DFT results

formula	symmetry	system	functional	remark	result	experiment
ilmenite MgTiO3	-	Pd_{Mg}, on 1 of 8 sublattice sites	r²SCAN+D3(BJ)	-	calculated largest gap near EF 1.461 eV; calculated gap between the highest occupied and lowest unoccupied levels 1.461 eV	undoped MgTiO3 (geikielite, R-3): band gap = 3.7 eV
tetragonal InGa5Al2N8	P-4m2	-	HSE06 hybrid DFT	-	calculated largest gap near EF 3.099 eV; calculated gap between the highest occupied and lowest unoccupied levels 3.099 eV	-
orthorhombic perovskite YScO3	-	Nb_{Y}, dopant: Nb, 25%	HSE06 hybrid DFT	-	calculated largest gap near EF 3.240 eV; calculated gap between the highest occupied and lowest unoccupied levels 2.047 eV; total spin moment ms of the cell 2 μB	YScO3 (amorphous): band gap = 6.0 eV (film)
stannite Cu2CdGeSe4	-	-	HISS	doubtful	calculated largest gap near EF 1.467 eV	band gap = 1.2 eV (α, stannite type)
orthorhombic MnAlF5	Cmcm	-	GW (G0W0 from r²SCAN)	-	calculated largest gap near EF 7.577 eV; calculated gap between the highest occupied and lowest unoccupied levels 7.577 eV	-
Y2H2ClI3	P3m1	Br substituting for Cl, 1 in 4	SCAN+rVV10	-	calculated largest gap near EF 3.385 eV; calculated gap between the highest occupied and lowest unoccupied levels 3.385 eV	-
monoclinic ScCu4In3O8	P2/m	neutral Sc_{Cu} (site 2 of 2), 32-atom simulation cell	r²SCAN+D3(BJ)-ATM	-	calculated largest gap near EF 0.860 eV; calculated gap between the highest occupied and lowest unoccupied levels 0.208 eV	-
orthorhombic CsClF2	Pnnm	-	evGW0@r²SCAN	-	calculated largest gap near EF 8.971 eV; calculated gap between the highest occupied and lowest unoccupied levels 8.971 eV	-
orthorhombic GaAl3PAs3	Amm2	-	GGA-PBEsol	doubtful: it relaxed to a cell whose proportions differ from the given one's by over 8%	calculated largest gap near EF 1.133 eV; calculated gap between the highest occupied and lowest unoccupied levels 1.133 eV	-
rhombohedral Mg2Cd2Se3Te	R3m	neutral Cu_{i}, 32-atom simulation cell	r²SCAN+D3(BJ)-ATM	-	calculated largest gap near EF 0.852 eV; calculated gap between the highest occupied and lowest unoccupied levels 0.000 eV	-
cubic LiTaCoGa	F-43m	Mo_{Ta}, on 1 of 8 sublattice sites	HSE06 hybrid DFT	-	calculated largest gap near EF 0.931 eV; calculated gap between the highest occupied and lowest unoccupied levels 0.000 eV; total spin moment ms of the cell 1 μB; maximum atom-resolved spin moment 0.635 μB	-
K2LiGaAs2	Cmce	Zn substituting for Ga, 1 in 4	HSE06 hybrid DFT	-	calculated largest gap near EF 1.404 eV; calculated gap between the highest occupied and lowest unoccupied levels 0.000 eV	-
tetragonal Cu2ZnSnS4	I-4	-	HSE06 hybrid DFT	-	calculated largest gap near EF 1.429 eV; calculated gap between the highest occupied and lowest unoccupied levels 1.429 eV	-
rhombohedral CrSiTe3	R-3	-	HSE06 hybrid DFT	-	calculated largest gap near EF 0.841 eV; calculated gap between the highest occupied and lowest unoccupied levels 0.841 eV; maximum atom-resolved spin moment 3.444 μB	band gap = 0.4 eV (layered rhombohedral R-3, single crystal, 300 K, UV-visible absorption), ordered moment = 2.8 μB (rhombohedral van der Waals layered, single crystal, for Cr, 2 K, isothermal magnetization)
NiTi2O5	Cmcm	neutral O vacancy (next to 1 Ni and 2 Ti), 48-atom cell	HSE06 hybrid DFT	doubtful	calculated largest gap near EF 1.077 eV; calculated gap between the highest occupied and lowest unoccupied levels 0.486 eV; total spin moment ms of the cell 10 μB; maximum atom-resolved spin moment 1.717 μB	-
tetragonal Bi2O2Se	I4/mmm	S_{Se}, on 1 of 5 sublattice sites	AM05	-	calculated largest gap near EF 0.521 eV; calculated gap between the highest occupied and lowest unoccupied levels 0.521 eV	-
orthorhombic Mg2C3	Pnnm	Mn_{Mg}, on 1 of 16 sublattice sites	r2SCAN meta-GGA	-	calculated largest gap near EF 1.454 eV; calculated gap between the highest occupied and lowest unoccupied levels 1.454 eV	-
tetragonal K2NaLiTe2	P-4m2	-	HSE06 hybrid DFT	-	calculated largest gap near EF 3.026 eV; calculated gap between the highest occupied and lowest unoccupied levels 3.026 eV	-
monoclinic CsBe2I5	C2	neutral V_{Be}, 32-atom simulation cell	HSE06 hybrid DFT	-	calculated largest gap near EF 2.898 eV; calculated gap between the highest occupied and lowest unoccupied levels 1.692 eV	-
monoclinic Pb4SnS5	C2/m	neutral V_{Pb} (site 1 of 2), 30-atom simulation cell	optB88-vdW	-	calculated largest gap near EF 0.443 eV; calculated gap between the highest occupied and lowest unoccupied levels 0.443 eV	undoped Pb0.8Sn0.2S (alloy, Pnma): band gap = 1.22 eV (295 K, diffuse reflectance)
tetragonal Y2VAsO8	I-4m2	-	r2SCAN meta-GGA	-	calculated largest gap near EF 3.795 eV; calculated gap between the highest occupied and lowest unoccupied levels 3.795 eV	-
MnTeMoO6	-	2D sheet	HSE03	-	calculated largest gap near EF 2.419 eV; calculated gap between the highest occupied and lowest unoccupied levels 2.419 eV; maximum atom-resolved spin moment 4.367 μB	-
orthorhombic SrHfO3	Cmcm	-	HSE06 hybrid DFT	-	calculated largest gap near EF 5.604 eV; calculated gap between the highest occupied and lowest unoccupied levels 5.604 eV	SrHfO3 (cubic perovskite, Pm-3m): band gap = 6.1 eV
wurtz-stannite Ag2CdSiS4	-	As_{S} (site 1 of 3), on 1 of 16 sublattice sites	HSE06 hybrid DFT	doubtful	calculated largest gap near EF 0.949 eV	undoped Ag2CdSiS4 (Pmn21): band gap = 2.56 eV (powder, diffuse reflectance)